Simulation summary

1. SrPt3Al2 (space group P6/mmm, #191): PET-MAD-S 1.6 (machine-learned potential) (remark: without LO-TO splitting) top optical phonon 378 cm-1
2. SrCdSi (space group P63/mmc, #194): PET-MAD-S 1.6 (machine-learned potential) volume 26.5 Å³/atom
3. AlN (space group Fm-3m), -3.6% biaxial strain in the (001) plane, other dimensions held: DFT (r2SCAN) (remark: without LO-TO splitting) top optical phonon 614 cm-1; vs measured: AlN (F-43m): highest zone-centre phonon 646 cm⁻¹ (film, infrared spectroscopic ellipsometry)
4. PbSiAs2 (space group I-42d, #122): DFT (r2SCAN) lowest optical phonon at the zone centre (negative if imaginary) 36.65 cm⁻¹
5. Sr2NiCuSb2 (space group P-6m2, #187): r²SCAN+rVV10 volume 25.3 Å³/atom
6. Mg2CdAu3Zn2 (space group Immm, #71): r²SCAN+rVV10 density of states within about 0.2 eV of the Fermi level 0.252 states/eV per atom
7. VTiCN (space group R3m), at 5 GPa: AM05 volume 8.9 Å³/atom
8. InAl4SbAs4 (space group R3m), -0.5% biaxial strain in the (11-20) plane: DFT-PBEsol lowest optical phonon at the zone centre (negative if imaginary) 36.15 cm⁻¹
9. zinc-blende GaN: DFT-PBEsol highest zone-centre vibration of the computed cell 668.8 cm⁻¹
10. GeSi10C (space group P3m1, #156): r²SCAN+rVV10 volume 18.6 Å³/atom
11. In2Ga2S3Se (space group Cm, #8), +2% equibiaxial strain in (100): r²SCAN+D3(BJ) lowest optical phonon at the zone centre (negative if imaginary) 53.91 cm⁻¹
12. LuCoPO (space group P4/nmm, #129), -0.75% equibiaxial strain in (001): r²SCAN+rVV10 density of states within about 0.2 eV of the Fermi level 0.224 states/eV per atom, spin polarisation near the Fermi level 37.27 %, largest spin moment on one atom 0.517 μB, energy relative to the unstrained cell 1.330 meV/atom, mean in-plane stress, positive in tension -2.070 GPa